Simulation summary

Within r²SCAN, trigonal Pd2RhH5 (P3m1) is found to have a volume of 8 Å³/atom.
monoclinic NbNi3LiO6 (C2) (element: Li) was studied in r²SCAN+U, where its energy above rivals once emptied of Li equals 109 meV per atom.
Within PBE0, orthorhombic potassium difluorodioxoiodate (Pca21) is found to have a volume of 18 Å³/atom. Measurements on it find a volume of 17.53 Å³/atom (diffraction).
Within r²SCAN+rVV10, rhombohedral HfMgN2 (R-3m) is found to have a volume of 11 Å³/atom.
hexagonal AlLi2KF6 (P6322) was studied in r²SCAN, where its density equals 2.47 g/cm³, its energy above competing phases equals 27 meV/atom and its cohesive energy equals 4.74 eV/atom.
Within GGA-PBE, NbRuSi (Ima2) is found to have a density of 8.29 g/cm³, an energy above competing phases of 12 meV/atom, a cohesive energy of 6.77 eV/atom and a states at Fermi level of 0.71 per eV per atom.
Within r²SCAN, Zr2NbAl (P42/mmc) is found to have a volume of 20 Å³/atom.
monoclinic manganese(II) metaphosphate (C2) was studied in GGA-PBE, where its net magnetic moment equals 0.0 μB/atom.
Within GGA-PBE, tetragonal Os2Ta2Ti (I4/mmm) is found to have a formation energy of -0.5 eV/atom.
orthorhombic TaTlB2O6 (Pmn21) was studied in GGA-PBE, where its net magnetic moment equals 0.0 μB/atom.
Within HSE, cubic PdMgLiSb (F-43m) is found to have a net magnetic moment of 0.0 μB/atom.
CsTlSn2Se6 (P1) was studied in HSE, where its calculated band gap equals 1.9 eV.
Within r²SCAN, CuFeSe2 (Pna21) is found to have a largest atomic moment of 3.42 μB, a magnetisation of 0.00 T and a lead of parallel spins over the best other order of -367.9 meV per magnetic atom.
triclinic Si6P3H11 (P1) was studied in r²SCAN, where its volume equals 18 Å³/atom.
orthorhombic MnVSi (Pnma) was studied in r²SCAN, where its net magnetic moment equals 0.7 μB/atom.
Within r²SCAN+U, monoclinic Fe2RbO4 (C2/m) is found to have a largest atomic moment of 3.97 μB, a magnetisation of 0.00 T, a size of the spin polarisation at Fermi level of 100 % and a lead of parallel spins over the best other order of -47 meV per magnetic atom.
Ce3Cu3Ge2Si (P-62m) was studied in r²SCAN, where its density equals 6.95 g/cm³, its energy above competing phases equals 22 meV/atom, its cohesive energy equals 4.66 eV/atom and its states at Fermi level equals 0.64 per eV per atom.
Within r²SCAN+rVV10, orthorhombic AlNi2Y2 (Immm) is found to have a volume of 18 Å³/atom.
tetragonal GaAgI4 (P-42c) was studied in r²SCAN, where its net magnetic moment equals 0.0 μB/atom.
Within r²SCAN+rVV10, trigonal Ag2BaC3S2 (P-3m1) is found to have a formation energy of -0.6 eV/atom.
claudetite (diarsenic trioxide) was studied in evGW0, where its calculated band gap equals 6.2 eV. Measurements on it find a band gap of 4.0 eV (monoclinic).
Within r²SCAN+rVV10, orthorhombic CsP5 (Imm2) (treated as non-magnetic) is found to have a volume of 32 Å³/atom.
orthorhombic Au3Tm (Pmmn) was studied in r²SCAN, where its density of Tm d states at the Fermi level equals 0.56 per eV per Tm atom.
K2Fe3S4 (Ibam) was studied in r²SCAN, where its largest atomic moment equals 3.27 μB, its magnetisation equals 0.00 T and its lead of parallel spins over the best other order equals -113 meV per magnetic atom.